First-principles data

crystal  symmetry  case  functional  remark  result  experiment
Cu2SrO2  I41/amd  -  PBE  -  formation energy -1.3 eV per atom  -
NaTl-type LiIn  -  -  r2SCAN  -  volume 20 Å³ per atom  volume = 19.53 Å³/atom (diffraction)
Ga3B3N5As  Cm  -  PBEsol  doubtful  hole mass (harmonic mean over directions) 0.391 m_e  -
potassium yttrium sulfide KYS2  R-3m  -  r2SCAN  without LO-TO splitting  highest zone-center phonon frequency 274 cm⁻¹  -
Ir-Co compound IrCo  R-3m  biaxial ε_∥ = -2.4%, (0001) plane  PBEsol  -  lattice constant a 2.572 Å; lattice constant c 12.57 Å; density 17.38 g/cm³; mean distance to the nearest neighbour 2.567 Å; shortest distance from Ir to its first shell of neighbours 2.567 Å; longest distance from Ir to its first shell of neighbours 2.572 Å  -
lead tin telluride Pb4SnTe5  I4/mmm  -  PET-OMAD-S (machine-learned potential)  -  volume 33 Å³ per atom  -
Cs2VO3F  Pnma  -  PBE+U  -  largest spin moment on one atom 0.000 μB  -
CoTa2O6  P42/mnm  spins alternating (001) planes  r2SCAN  -  volume 11 Å³ per atom  CoTa2O6 (P42/mnm): volume = 11.43 Å³/atom (diffraction)
lithium scandium aluminum oxide Li2ScAlO4  P-3m1  -  PBE  -  hole mass (harmonic mean over directions) 1.118 m_e  -
lithium calcium antimonide LiCaSb  P4/nmm  biaxial ε_∥ = +3%, (001) plane  PET-OMat-S+D3(BJ) (machine-learned potential)  -  volume 24 Å³ per atom  -
fcc Co  -  -  LDA  -  volume 10 Å³ per atom  volume = 11.13 Å³/atom (291 K, diffraction)
gold copper germanide Au2CuGe3  P-3m1  +1.5% (0001) biaxial strain, out-of-plane dimension fixed  PBE  -  density of states within about 0.4 eV of the Fermi level 0.372 states/eV per atom; energy relative to the unstrained cell 4.358 meV/atom; mean in-plane stress, positive in tension 2.591 GPa  -
SiCO4  Cmmm  -  PBE+D3(BJ)  -  hole mass (harmonic mean over directions) 1.482 m_e  -
MoSTe  R3m  -  revTPSS  doubtful: it includes the strain energy of another functional's geometry  formation energy -0.4 eV per atom  -
Ca6BiSbN2  Fm-3m  -  LDA  without LO-TO splitting  highest zone-center phonon frequency 436 cm⁻¹  -
titanium tantalum hafnium silicide Ti2TaHfSi4  Pmmm  biaxial ε_∥ = -1%, (001) plane  PBEsol  -  density of states within about 0.2 eV of the Fermi level 0.527 states/eV per atom; energy relative to the unstrained cell 1.741 meV/atom; mean in-plane stress, positive in tension -1.671 GPa  -
magnesium lead phosphide Mg2PbP2  P-4m2  -  vdW-DF-cx  -  computed band gap 0.0 eV  -
GaSb11  Cm  -  LDA  -  formation energy 0.0 eV per atom  -
tungsten molybdenum sulfide WMo3S8  Pmm2  biaxial ε_∥ = +0.75%, (010) plane  GFN1-xTB (tight binding)  doubtful: it relaxed to a cell whose proportions differ from the given one's by over 8%  hole mass (harmonic mean over directions) 0.909 m_e; energy relative to the unstrained cell 1.206 meV/atom; mean in-plane stress, positive in tension 1.454 GPa  -
Hf-Pt compound Hf3Pt  P63/mmc  pressure: 2.5 GPa  PBEsol  -  change in volume -1.631 %  -
L12 YAl3  Pm-3m  -  r2SCAN  -  volume 19 Å³ per atom  -
GeSi3O8  Cmmm  -  MACE-MPA-0 (machine-learned potential)  -  formation energy -2.5 eV per atom  -
chromium niobium nitride CrNbN2  Imma  -  PBEsol  -  net magnetic moment 0.6 μB per atom  -
magnesium cadmium zinc selenide Mg2CdZn3Se6  P3m1  -  PBEsol  -  formation energy -0.8 eV per atom  -